Al1 Cu1 (space group P-1) | PET-MAD-S 1.6 (machine-learned potential) | volume: 13.7 Å³/atom; vs experimental value: Al1 Cu1 (C2/m): volume = 14.03 Å³/atom (diffraction)
rhombohedral tetraaluminium tricarbide, (0001) plane strained biaxially by -1.5% | CHGNet 0.3.0 (machine-learned potential) | energy relative to the unstrained cell: 5.103 meV/atom | mean in-plane stress, positive in tension: -4.331 GPa
Bi5 Sb3 Se12 (space group Pm), under +5.4% shear between [100] and [010] | r2SCAN+rVV10 | mean electron mass: 0.35 m_e
Hf2ZrSe5Te (space group Cm) | PBE+D3(BJ) | shortest distance from Se to its first shell of neighbours: 2.636 Å | longest distance from Se to its first shell of neighbours: 2.709 Å
ordered Ta0.375Nb0.625N (space group P3m1), biaxially strained by -2.4% in the (0001) plane, cell otherwise fixed | r²SCAN | density of states within about 0.4 eV of the Fermi level: 0.071 states/eV per atom | energy relative to the unstrained cell: 35.57 meV/atom | mean in-plane stress, positive in tension: -22.68 GPa
CaCdAsBr (space group P-6m2) | GGA-PBE | volume: 32.0 Å³/atom
2H-gallium monoarsenide, (10-10) plane strained biaxially by -2% | PBEsol+D3 (remark: without LO-TO splitting) | top optical phonon: 284 cm-1; vs experimental value: GaAs (P63mc): highest zone-centre phonon = 267 cm⁻¹ (nanostructure, Raman scattering at room temperature)
Al1 In2 O6 Y1 (space group R3), [0001] axis strained uniaxially by +0.8% | MACE-MPA-0+D3(BJ) (machine-learned potential) | volume: 12.2 Å³/atom